CdHg3S2Se2 in P3m1, at 8 GPa by r²SCAN → cell volume per atom 24.6 Å³/atom
Y3Cu2 in P63/m, +3% biaxial strain in the (11-20) plane by GGA-PBEsol → cell volume per atom 23.6 Å³/atom
NbWTe4 in P-6m2, -1% uniaxial strain along [1-100] by rev-vdW-DF2 → cell volume per atom 25.9 Å³/atom
Al2AsP in R3m, +1% biaxial strain in the (11-20) plane by GGA-PBEsol → cell volume per atom 22.0 Å³/atom
PtAgCu3 in Cm by PET-OMat-S (machine-learned potential) → cell volume per atom 13.8 Å³/atom
CuCr4AlTe8 in F-43m, +2.4% uniaxial strain along [110] by MACE-MPA-0 (machine-learned potential) → cell volume per atom 26.7 Å³/atom
Fe2CoPt in R3m by EAM (force field) → cell volume per atom 12.2 Å³/atom
PdFe2 in C2/c by EAM (force field) → cell volume per atom 12.8 Å³/atom
MnZn2Ta2O8 in C2/c by PBE+U → cell volume per atom 12.0 Å³/atom; vs experiment: volume = 11.48 Å³/atom (diffraction)
AlBNSb in P-6m2 by DFT-LDA → cell volume per atom 19.0 Å³/atom
Pb2Au3Sb3O8 in R32 by GGA-PBE → cell volume per atom 16.0 Å³/atom
TaMoS3Se in P3m1, +0.5% biaxial strain in the (0001) plane by r2SCAN+D3(BJ) → cell volume per atom 19.4 Å³/atom
lead zirconate (PbZrO3) in I4/mcm by GGA-PBE → cell volume per atom 14.3 Å³/atom; vs experiment: PbZrO3 (Pbam): volume = 14.25 Å³/atom (300 K, diffraction)
cubic cesium silver antimony bromide by GGA-PBEsol → cell volume per atom 34.1 Å³/atom
MnSe2O6 in P21/c, +1.5% uniaxial strain along [001] by r²SCAN → cell volume per atom 14.0 Å³/atom
Sb2Se2Te in R-3m by DFT-LDA → cell volume per atom 27.0 Å³/atom; vs experiment: Sb2Se2Te (R3m): volume = 28.79 Å³/atom (diffraction)
Hf2Ti5N7 in C2/m, C2/m order with 48% unlike pairs by r²SCAN → cell volume per atom 10.2 Å³/atom
NaLaZr2O6 in I-42m, -1% biaxial strain in the (001) plane by PET-MAD-S 1.6+D3(BJ) (machine-learned potential) → cell volume per atom 13.2 Å³/atom
Li2Sr6SbAsO12 in R-3 by GGA-PBEsol → cell volume per atom 13.4 Å³/atom
Ta3As5 in P4/mmm by PET-OMAD-S (machine-learned potential) → cell volume per atom 16.6 Å³/atom
InGaAlN3 in Cc by GGA-PBE → cell volume per atom 12.6 Å³/atom
tellurium (Te) in Pm-3m by MS2 → cell volume per atom 30.8 Å³/atom; vs experiment: Te (P3121): volume = 34.00 Å³/atom (diffraction)
InGaAl2O6 in P-3m1 by DFT-LDA → cell volume per atom 10.0 Å³/atom
nickel oxide (NiO) in R-3m by GGA-PBE → cell volume per atom 9.2 Å³/atom; vs experiment: NiO (Fm-3m): volume = 9.12 Å³/atom (diffraction)
GaAlP2 in P-4m2, +1% biaxial strain in the (001) plane by GFN1-xTB (tight binding) → cell volume per atom 22.1 Å³/atom
1T-HfS2 in P-3m1 by PBE+D3(BJ) (remark: doubtful) → cell volume per atom 21.6 Å³/atom
InAlN2 in Cm, +1.2% biaxial strain in the (100) plane by GGA-PBEsol → cell volume per atom 13.0 Å³/atom
TiNbN2 in P4/mmm, -2% uniaxial strain along [100] by GGA-PBE → cell volume per atom 10.2 Å³/atom
Fe3PtCo4 in P4/mmm by MACE-MPA-0 (machine-learned potential) → cell volume per atom 12.2 Å³/atom
Hg6ZnSeTe6 in R3m, +1% biaxial strain in the (0001) plane by PET-OMAD-S (machine-learned potential) → cell volume per atom 33.2 Å³/atom
YHg in Pm-3m by GGA-PBEsol → cell volume per atom 24.6 Å³/atom; vs experiment: volume = 24.92 Å³/atom (diffraction)
GeTiO4 in P-421m, +0.8% biaxial strain in the (001) plane by rigid-ion Morse (force field) → cell volume per atom 10.0 Å³/atom